Simulation summary

tetragonal Zn2RhGd3 [P4/mmm] | HSE06 | calculated energy band gap: 0.00 eV
SrAgCuZn [R3m] | r2SCAN+D3(BJ)-ATM | V/N: 22.1 A^3/atom
rhombohedral PbPtF6 [R-3] | LDA (remark: doubtful: it includes the strain energy of another functional's geometry) | ΔHf: -1.95 eV atom⁻¹
monoclinic Ge4S2SeTe [Cm] | PET-OMAD-S (machine-learned potential) | V/N: 22.1 A^3/atom
cubic Sc3MgN [Pm-3m] | WC (remark: doubtful: it includes the strain energy of another functional's geometry) | ΔHf: -0.97 eV atom⁻¹
Ba3Sn2O7 [Cmmm], +1% biaxial strain in the (001) plane | DD-RSH-CAM | calculated smallest valence-to-conduction band gap at the same k-point: 4.862 eV
tetragonal B2AsSb [P-4m2], +4.5% shear strain between [100] and [001] | DSH | calculated smallest valence-to-conduction band gap at the same k-point: 1.311 eV
tetragonal VDyO4 [I4_1/amd] | HISS | calculated energy band gap: 4.83 eV [experimental value: band gap = 3.65 eV (powder, diffuse reflectance)]
MgAg2TiS4 [I-4] | r2SCAN | ΔHf: -1.02 eV atom⁻¹
H2GaBr5 [P1] | DD-r2SCANH | calculated energy band gap: 6.31 eV
hexagonal InMo4GeC2 [P-6m2] | PBEsol (remark: without LO-TO splitting) | highest optical phonon frequency at Γ: 619 cm⁻¹
tetragonal Ru4V3Zr [P4/mmm] | MACE-MPA-0 (machine-learned potential) | V/N: 14.8 A^3/atom
orthorhombic ZnHgS2 [Pna2_1] | optB88-vdW | directionally averaged hole effective mass (harmonic mean): 0.229 m0
orthorhombic In2ZnAg [Amm2] | PBEsol | softest optical mode frequency at q = 0 (negative if unstable): 59.86 cm⁻¹
monoclinic GaClBrI [P2_1/m] | HSE06+D3 | D_calc: 3.216 g/cm^3 | avg. NN distance rNN: 2.239 Å | cell length a: 6.911 Å | b-axis lattice constant: 7.224 Å | lattice parameter c: 7.322 Å | angle β between the conventional lattice vectors a and c: 118.2 deg
orthorhombic BiCdMgLi2Sb [Pmm2] | PBEsol | elastic-constant Debye temperature TD: 233.6 K
trigonal TaSi5C4Ge2 [P3m1] | vdW-DF-cx (remark: doubtful: it includes the strain energy of another functional's geometry) | ΔHf: 0.20 eV atom⁻¹
monoclinic Ni3Pt6Nb2Sc [C2/m] | PBEsol | electronic density of states near the Fermi level (within about 0.4 eV): 0.781 states/eV per atom | Hill-averaged shear modulus GH: 102.4 GPa | Hill Young's modulus EH: 269.3 GPa | highest phonon frequency at q = 0 for the cell used in the calculation: 272.6 cm⁻¹ | mixing energy relative to ScPt2Ni and NbPt2Ni in the P4/mmm structure: -59.49 meV atom⁻¹ | Poisson's ratio νH in the Hill approximation: 0.315
cubic AuScGe [F-43m] | MS2 | V/N: 20.0 A^3/atom [experimental value: AuScGe (P63mc): volume = 18.34 Å³/atom (diffraction)]
cubic CaSiO3 perovskite, -1% uniaxial strain along [001] | r2SCAN | softest optical mode frequency at q = 0 (negative if unstable): 233.9 cm⁻¹ | average ε∞: 3.547 | static refractive index n(0) averaged over directions: 1.883 | signed birefringence (nε − nω): -0.005 [experimental value: unstrained CaSiO3 (phase not stated): refractive index = 1.63 (powder); unstrained CaSiO3 (wollastonite, P-1): size of the birefringence = 0.014 (single crystal, at 589 nm)]
monoclinic TaZn4PN6 [Cm] | r2SCAN | V/N: 11.5 A^3/atom
rhombohedral Ga2Zn2O5 [R3m], -3% biaxial strain in the (10-10) plane | HSE06 | V/N: 10.7 A^3/atom
tetragonal V2Ti2C3 [I4/mmm] | vdW-DF-cx | ΔHf: -0.67 eV atom⁻¹
Nb4Au3 [P6/mmm], on the lattice of Nb4Cu3 | AM05 | calculated energy band gap: 0.00 eV
rhombohedral HfIn2MgO6 [R3] | r2SCAN | static dielectric constant ε0: 13.6
Ru4As6BiP [Cm] | HSEsol | electron effective mass: 0.63 m0
hexagonal BaBr2, -1.5% uniaxial strain along [1-100] | PBEsol | strain energy per atom: 0.740 meV atom⁻¹ | uniaxial normal stress (compression negative): -0.485 GPa
tetragonal In2Ca3O6 [I4/mmm] | HSE06 (remark: without LO-TO splitting) | highest optical phonon frequency at Γ: 695 cm⁻¹
tetragonal ZnAgAu2 [P4/mmm], at 6 GPa | MS-B86bl | V/N: 15.6 A^3/atom
LiNbO3-type TaLiO3, +3% uniaxial strain along [0001], other dimensions held | PET-OMat-S (machine-learned potential) | strain energy per atom: 7.720 meV atom⁻¹ | uniaxial normal stress (compression negative): 7.375 GPa
monoclinic AlGaS2Se [Cm], +1.2% uniaxial strain along [010] | rSCAN | calculated energy band gap: 2.35 eV
trigonal Mo2TaSiC4 [P3m1] | MN15-L | calculated energy band gap: 0.00 eV